Calculated properties

With mBEEF, we obtain for a Ca substitutional on Na in Rb$_{2}$Na$_{2}$ThO$_{4}$ [C2/m] (substitution level 1/6) a calculated width of the largest electronic gap close to E$_{F}$ of 2.177 eV and a calculated occupied-unoccupied gap of 0.000 eV.

Calculations on Cs3RhF6 [R-3] with M05-2X yield a calculated width of the largest electronic gap close to E$_{F}$ of 9.063 eV and a calculated occupied-unoccupied gap of 9.063 eV.

Experimentally, Si (Cmcm) has a band gap of 1.3 eV (orthorhombic o-Si24 (CAS zeolite type), quasidirect, approximate). Calculations on open-framework Si (Si24) [Cmcm] with vdW-DF-cx yield a calculated width of the largest electronic gap close to E$_{F}$ of 0.478 eV and a calculated occupied-unoccupied gap of 0.478 eV.

With TASK, we obtain for Pb6SnSe4Te3 [Cm] a calculated width of the largest electronic gap close to E$_{F}$ of 0.948 eV and a calculated occupied-unoccupied gap of 0.948 eV.

Calculations on RbAg$_{3}$S$_{2}$ [C2/m] with PBEsol+D3 yield a calculated width of the largest electronic gap close to E$_{F}$ of 0.302 eV and a calculated occupied-unoccupied gap of 0.302 eV.

When undoped InSb (zinc blende, F-43m) is measured, the band gap is 0.24 eV. With HSE06, we obtain for an Y substitutional on In in zinc-blende InSb [F$\bar{4}$3m] (substitution level 1/16) a calculated width of the largest electronic gap close to E$_{F}$ of 0.667 eV and a calculated occupied-unoccupied gap of 0.667 eV.

In the lab, Tl6SI4 (P4/mnc) shows a band gap of 2.04 eV (direct). Calculations on Tl$_{6}$SI$_{4}$ [P4/mnc] with N12-SX yield a calculated width of the largest electronic gap close to E$_{F}$ of 2.442 eV and a calculated occupied-unoccupied gap of 2.442 eV.

In experiments on Mo3Te4 (R-3), the band gap is 0 eV (hR15, a metal, no gap). With HSE06, we obtain for Mo$_{3}$Te$_{4}$ [R$\bar{3}$] a calculated width of the largest electronic gap close to E$_{F}$ of 1.024 eV.

Calculations on a Zn substitutional on Al (site 1 of 5) in ordered AlP$_{0.2}$Sb$_{0.8}$ [R3m] (substitution level 1/20) with r²SCAN yield a calculated width of the largest electronic gap close to E$_{F}$ of 1.017 eV and a calculated occupied-unoccupied gap of 0.000 eV.

Calculations on B substituting for Ga in In3GaSb4 [I-42m] (1 in 4) with HSE06 yield a calculated width of the largest electronic gap close to E$_{F}$ of 0.378 eV and a calculated occupied-unoccupied gap of 0.378 eV.

Calculations on a neutral missing Al atom in ScGaAlN$_{3}$ [P6$_{3}$mc] (36 atoms per supercell) with HSE06 yield a calculated width of the largest electronic gap close to E$_{F}$ of 1.788 eV, a calculated occupied-unoccupied gap of 0.315 eV, a total spin magnetic moment of the cell of 3 Bohr magnetons and a largest local magnetic moment (spin contribution) of 0.581 Bohr magnetons.

Calculations on Nb$_{2}$Sn$_{3}$S$_{6}$Se$_{4}$ [P1] with HSE06+D3(BJ) yield a calculated width of the largest electronic gap close to E$_{F}$ of 0.408 eV and a calculated occupied-unoccupied gap of 0.408 eV.